{"compound": "Ni17PtSi6", "space_group": "C2", "method": "r2SCAN", "lattice constant a [Å]": 9.368, "lattice constant b [Å]": 8.641, "lattice constant c [Å]": 6.381}
{"compound": "trigonal nickel bismuth telluride (NiBiTe)", "space_group": "P3m1", "system": "(11-20) face, 16.0 Å thick layer", "method": "HSE06", "remark": "doubtful: it includes the strain energy of another functional's geometry", "surface energy [J/m²]": 0.60}
{"compound": "BiSb3O2S4", "space_group": "Cm", "method": "GW (G₀W₀@r2SCAN)", "median energy of the optical transitions [eV]": 4.372}
{"compound": "KCuH2", "space_group": "C2/m", "system": "(110) surface, 8.3 Å film", "method": "PBEsol+D3(BJ)", "ionization energy [eV]": 3.33}
{"compound": "scandium aluminum nitride (ScAlN2)", "system": "film, in (001) orientation,, around 8 Å thick, {100} surface in the parent cubic setting, substitutional In on the outermost Sc sites", "method": "r2SCAN", "theoretical smallest direct gap [eV]": 1.607}
{"compound": "MgBi2O6", "space_group": "P42/mnm", "system": "(001) surface, 4.9 Å film", "method": "HSE06", "theoretical smallest direct gap [eV]": 2.628, "expt.": "bulk MgBi2O6 (P42/mnm): optical gap 1.8 eV (diffuse reflectance)"}
{"compound": "monoclinic lead oxide (Pb2O3)", "space_group": "P2_1/c", "system": "(001) face, 3.6 Å thick layer", "method": "r2SCAN", "theoretical smallest direct gap [eV]": 1.336}
{"compound": "Pd2GeO6", "system": "nitrogen replacing oxygen (NO) (next to 2 Ge and 1 Pd) in a sheet, 1 out of 30", "method": "HSE06", "lattice constant a [Å]": 2.974, "lattice constant b [Å]": 15.44, "height between the outermost atoms [Å]": 1.980, "mean distance from the doped site to its 3 nearest neighbours [Å]": 1.961, "change in area per atom [%]": 0.483}
{"compound": "MgLaRhGe2", "space_group": "I-4m2", "system": "(100) surface, 10.4 Å film", "method": "EV93", "work function [eV]": 3.22}
{"compound": "orthorhombic tantalum nickel germanide (TaNiGe)", "space_group": "Pnma", "method": "TM", "theoretical band gap [eV]": 0.00}
{"compound": "monoclinic lanthanum vanadium oxide (LaVO4)", "space_group": "P2_1/c", "system": "tungsten replacing vanadium (W_V), 1 out of 4", "method": "DD-r2SCANH", "remark": "doubtful", "theoretical widest gap near the Fermi level [eV]": 3.475, "expt.": "undoped LaVO4 (monoclinic monazite, P21/c): band gap 3.4 eV (powder, 300 K, diffuse reflectance)"}
{"compound": "orthorhombic Ni4Cu2Ag intermetallic", "space_group": "Amm2", "method": "r2SCAN", "density [g/cm³]": 9.491, "mean distance to the nearest neighbour [Å]": 2.462, "lattice constant a [Å]": 3.599, "lattice constant b [Å]": 3.600, "lattice constant c [Å]": 25.38, "mean distance from Cu to its 12 nearest neighbours [Å]": 2.589}